compound, space group, case, method, remark, result, experiment
CoRh, Pm-3m, -, PW91, -, average volume per atom 13.1 Å³/atom, -
CaZn2Ga2, P4/nmm, -, AM05, -, formation energy -0.34 eV atom⁻¹, -
SbInSe2Te, R3m, -, PBE0, "doubtful: the step to a band edge, which was taken from another method's bands, may not hold here", calculated smallest valence-to-conduction band gap at the same k-point 0.979 eV, -
HfZrNb2N4, P2/m, -, PBEsol, -, density ρ 9.645 g/cm3; average nearest-neighbor distance 2.216 Å; a 5.437 Å; unit cell dimension b 3.151 Å; c lattice constant 5.454 Å; β angle of the conventional unit cell 109.6 °, -
Ni4Cr, I4/m, -, PBEsol, -, frequency of the lowest Γ-point optical mode (negative values denote imaginary frequencies) 211.9 1/cm, -
InAg, P-3m1, +1% biaxial strain parallel to (0001), PET-OMat-S (machine-learned potential), -, average volume per atom 22.1 Å³/atom, -
ordered Mg0.5Zn0.5O, P3m1, -, LDA, doubtful: it includes the strain energy of another functional's geometry, relative energy E_rel (reference: P-3m1 ordering) -6.728 meV atom⁻¹, -
TaSiC2, R3m, -, PET-OMAD-S (machine-learned potential), -, formation energy 0.07 eV atom⁻¹, -
Fe3MnB4, Pm, +2% biaxial strain parallel to (001), PET-OMat-S (machine-learned potential), -, average volume per atom 8.3 Å³/atom, -
Pb4C3Ge, P-4m2, -1% biaxial strain in the (001) plane, PBEsol, doubtful, strain energy 1.366 meV atom⁻¹, -
Ti2ZrPb3O9, Pmm2, +1% biaxial strain parallel to (100), r²SCAN, doubtful, electron band mass 1.27 mₑ, -
C40 vanadium disilicide, -, -4.5% biaxial strain parallel to (10-10), LDA, -, average volume per atom 11.3 Å³/atom, unstrained VSi2 (P6422): volume = 12.82 Å³/atom (diffraction)
ordered Hf0.75Zr0.25O2, Amm2, +0.75% biaxial strain parallel to (001), PBE, doubtful, harmonic mean of the directional hole effective masses 1.562 mₑ, -
ZnHgMgO3, Cm, at a pressure of 8 GPa, revTPSS, doubtful: the gap is so narrow that the bands may be crossed or inverted, calculated smallest valence-to-conduction band gap at the same k-point 0.128 eV, -
MnNa2O3, C2/m, -, PBE+U, -, magnetic moment 0.50 Bohr magnetons per atom, -
CrTaO4, I41md, -, PBE+U, -, a 6.671 Å; c lattice constant 6.111 Å, -